Q: What does PBE0 give for CdAsO2Cl (#11)?
A: The theoretical direct band gap is 4.670 eV.

Q: What does GW (G₀W₀@PBE) give for GaCsAsH (#156)?
A: The theoretical direct band gap is 1.442 eV.

Q: What does SCAN+rVV10 give for Au2AsPO8 (#5) (remark: doubtful: it relaxed to a cell whose proportions differ from the given one's by over 8%)?
A: The theoretical direct band gap is 2.603 eV.

Q: What does PBE0 give for Cs2AgBiCl6 double perovskite (Fm-3m) (-0.8% biaxial strain in the (001) plane)?
A: The theoretical direct band gap is 4.530 eV.

Task: estimate the DD-RSH-CAM result for Zn2CdTe3 (#9) (+0.75% isotropic strain within the (001) plane).
Answer: theoretical direct band gap 2.167 eV

Q: What does hybrid DFT (HSE06) give for ordered Cd0.75Mg0.25S (#38)?
A: The theoretical direct band gap is 2.583 eV.

Task: estimate the hybrid DFT (HSE06) result for BiAgBaSe3 (#11).
Answer: theoretical direct band gap 1.589 eV

Q: What does DD-r2SCANH give for skippenite (Bi2Se2Te) (R-3m) (+2.4% shear strain between [1-100] and [11-20])?
A: The theoretical direct band gap is 1.176 eV.
As measured, unstrained Bi2Se2Te (alloy, R-3m) has a band gap of 0.25 eV (ARPES at 10-80 K).

Task: estimate the hybrid DFT (HSE06) result for Y2MgF8 (#12) (uniaxial ε_[010] = +3%, ε⊥ = 0).
Answer: theoretical direct band gap 9.477 eV

Task: estimate the M11-L result for Al3PAsSb (P3m1).
Answer: theoretical direct band gap 1.404 eV

Q: What does TPSS give for BaSeI (#71)?
A: The theoretical direct band gap is 2.339 eV.

Task: estimate the GLLB-SC result for SnScIO6 (#149) ((0001)-plane biaxial strain: +2.4%, cell clamped out of plane).
Answer: theoretical direct band gap 2.270 eV